Simulation summary

When ordered Cs2Rb2Zn0.5Hg0.5Bi2 [#12] (at 0.5 GPa) is calculated with HSE06, the atomic volume is 52.6 Å^3/atom. We ran HSE12 on TiTaIrNi5 [#25] (-1% biaxial strain in the (010) plane) and found that its atomic volume is 12.0 Å^3/atom. We ran SevenNet-l3i5 (machine-learned potential) on MoP (molybdenum monophosphide) [#109] and found that its atomic volume is 14.4 Å^3/atom. Experiment gives MoP (P-6m2) a volume of 14.35 Å³/atom (diffraction). We ran GGA-PBEsol on Mg4ZnCdO6 [C2] (+2% uniaxial strain along [010]) and found that its atomic volume is 10.2 Å^3/atom. When Ta2Co [#140] (+3% uniaxial strain along [110]) is calculated with PET-OMAD-S (machine-learned potential), the atomic volume is 15.2 Å^3/atom. When unstrained Ta2Co (I4/mcm) is measured, the volume is 15.49 Å³/atom (diffraction). When La3Pd2 [#139] is calculated with SevenNet-l3i5 (machine-learned potential) (remark: doubtful: it relaxed to a cell whose proportions differ from the given one's by over 8%), the atomic volume is 28.0 Å^3/atom. We ran SevenNet-l3i5 (machine-learned potential) on Zr2TiCu3 [P4/mmm] and found that its atomic volume is 16.6 Å^3/atom. We ran HSE06 on LiCaBN2 [#119] and found that its atomic volume is 16.1 Å^3/atom. When UPd4Sn [#216] is calculated with optB88-vdW, the atomic volume is 18.4 Å^3/atom. We ran r2SCAN+D3(BJ) on Mo3ReS6Te2 [#44] (-0.75% biaxial strain in the (010) plane) and found that its atomic volume is 19.4 Å^3/atom. We ran PET-OMat-S+D3(BJ) (machine-learned potential) on MgSc2Se4 (magnesium scandium selenide) [#82] and found that its atomic volume is 28.0 Å^3/atom. We ran r2SCAN+rVV10+SOC on ordered HfTaTe0.25Se0.75 [#107] and found that its atomic volume is 20.8 Å^3/atom. When CdAl4As2P2S [#6] (-1.5% biaxial strain in the (001) plane) is calculated with HSE06, the atomic volume is 21.8 Å^3/atom. We ran GGA-PBEsol on Zr3MoRu2Si3 [#38] (-1.5% uniaxial strain along [001]) and found that its atomic volume is 15.7 Å^3/atom. We ran MEAM (force field) on Fe3Co [#71] (+3% biaxial strain in the (010) plane) and found that its atomic volume is 12.1 Å^3/atom. We ran GGA-PBEsol on W6Ni7 [#166] and found that its atomic volume is 12.6 Å^3/atom. We ran PET-MAD-S 1.6 (machine-learned potential) on ordered Ta0.25Nb0.75As0.25P0.75 [#8] and found that its atomic volume is 16.3 Å^3/atom. When Ta8Re [#139] is calculated with GGA-PBEsol, the atomic volume is 17.2 Å^3/atom. We ran r²SCAN on NiCo6Ge [#187] (+1.5% biaxial strain in the (0001) plane) and found that its atomic volume is 11.2 Å^3/atom. When SbF3 [Ama2] is calculated with r2SCAN+D3(BJ), the atomic volume is 15.3 Å^3/atom. In the lab, it shows a volume of 16.76 Å³/atom (diffraction). We ran PET-OMAD-S (machine-learned potential) on BaZrN2 [#129] (+3% uniaxial strain along [001]) and found that its atomic volume is 18.1 Å^3/atom. We ran PET-OMAD-S (machine-learned potential) on Ba2TiTaO6 [#225] (at 4.5 GPa) and found that its atomic volume is 12.8 Å^3/atom. When Ta4Nb2C3 [#156] is calculated with LDA, the atomic volume is 13.4 Å^3/atom. We ran HSE06 on Na2WBr6 [#225] and found that its atomic volume is 30.0 Å^3/atom. We ran HSE06 on W2Mo3Ni [#8] and found that its atomic volume is 15.0 Å^3/atom. We ran GGA-PBEsol on ScBi3Ru2O9 [C2/m] and found that its atomic volume is 12.8 Å^3/atom. We ran SevenNet-l3i5+D3(BJ) (machine-learned potential) on tetragonal pentaerythritol (C5H12O4) (at 4 GPa) and found that its atomic volume is 6.5 Å^3/atom. As measured, C5H12O4 (I-4) at ambient pressure has a volume of 7.49 Å³/atom (15 K, diffraction). When Pd2Al [#140] is calculated with HSE06, the atomic volume is 14.8 Å^3/atom. We ran rev-vdW-DF2 on CH3Cl [#14] (at 4 GPa) and found that its atomic volume is 9.6 Å^3/atom. When ordered Mg0.2Hg0.2Zn0.6Te [#44] is calculated with GGA-PBEsol, the atomic volume is 30.3 Å^3/atom. We ran GGA-PBEsol on ZrTa3 [#225] and found that its atomic volume is 18.5 Å^3/atom. We ran LDA on zinc-blende Si0.5Ge0.5 (-1% uniaxial strain along [001]) and found that its atomic volume is 20.8 Å^3/atom.